Calculated properties

crystal & symmetry & method & remark & result & expt. \\
\hline
V5RhGa2 & P-4m2 & DFT-LDA & doubtful: it includes the strain energy of another functional's geometry & formation energy -0.36 eV/atom & - \\
Ag$_{2}$F$_{8}$LaSc & I4/mmm & GGA-PBEsol & - & volume 14.1 Å³/atom & - \\
Cs2SnCl2I2 & I4/mmm & PET-OMAD-S+D3(BJ) (machine-learned potential) & - & shear modulus (Hill average) 5.44 GPa; Young's modulus (Hill average) 14.83 GPa; elastic constant C11 45.23 GPa; elastic constant C12 9.13 GPa; elastic constant C13 5.54 GPa; elastic constant C33 34.73 GPa & - \\
AgInNi & F$\bar{4}$3m & PET-OMat-S (machine-learned potential) & - & bulk modulus 82 GPa & - \\
Nb$_{2}$P$_{4}$TiW & Pmm2 & HSE & - & formation energy -1.01 eV/atom & - \\
Co$_{2}$In$_{3}$Ni & P4/mmm & AM05 & - & density of states within about 0.2 eV of the Fermi level 0.669 states/eV per atom; spin polarisation near the Fermi level 2.30 %; largest spin moment on one atom 0.440 μB & - \\
HfN$_{4}$Ti$_{2}$V & Pmm2 & PET-MAD-S 1.6 (machine-learned potential) & - & volume 9.8 Å³/atom & - \\
CdCl$_{6}$In$_{2}$Pb & R3 & PET-MAD-S 1.6 (machine-learned potential) & - & volume 30.7 Å³/atom & - \\
BeCd$_{3}$Se$_{2}$Te$_{2}$ & Pmm2 & TM & - & formation energy -0.39 eV/atom & - \\
KHg2BSe2S2 & Pmn21 & HSE & doubtful & computed smallest direct gap 1.007 eV & - \\
Pd$_{3}$V & P4/mmm & vdW-DF3-opt2 & - & volume 14.4 Å³/atom & Pd3V (I4/mmm): volume = 14.34 Å³/atom (diffraction) \\
Ga$_{2}$Mg$_{2}$S$_{2}$Se$_{3}$ & P$\bar{3}$m1 & HSE06+D3 & without LO-TO splitting & highest zone-center phonon 455 cm-1 & - \\